compound  space group  theory  net magnetic moment μ [μ_B/atom]  lab value
Fe2OBr4  C2/m  r²SCAN+U  0.00  -
OV  P63/mmc  r2SCAN  1.50  -
O4SbV  I41md  r²SCAN+rVV10  0.33  -
LuMgPt  P-62m  r2SCAN  0.00  -
RuOsTe4  P2/m  r2SCAN  0.00  -
BHf2N  Cmcm  r2SCAN  0.00  -
AsCuKNa  Amm2  r2SCAN  0.00  -
BFe3  Cmcm  r2SCAN  1.81  -
olivine CoLiO4P  -  r²SCAN+U  0.00  saturation moment per atom 0.5143 μB (olivine, orthorhombic, along b, pulsed-field magnetization)
BBeH5  I212121  PBE  0.00  -
BaO6Ru2  P-31m  r2SCAN  0.67  -
cubic perovskite CsF3Sr  -  r²SCAN0  0.00  -
AuBiGd  F-43m  r2SCAN  0.00  -
Sn3Ge2Br8  R-3m  r²SCAN+rVV10  0.00  -
N2ScV  P63/mmc  r2SCAN  0.00  -
Ag2AsRb  I41/amd  r2SCAN  0.00  -
Br6IrNaRb2  P-3m1  r2SCAN  0.00  -
AsLuTe  P4/nmm  PBE  0.00  -
AsAt3Cd3  P3m1  r²SCAN+rVV10  0.00  -
Cl5O2U2  Cmcm  r2SCAN  0.00  -
K3TiS4  P3  r²SCAN+rVV10  0.00  -
Fe3Mo13Pt16  Cmmm  r2SCAN  0.00  -
CsThCl5  Pnma  r²SCAN+rVV10  0.00  -
Al2CaO6Si  C2  r2SCAN  0.00  -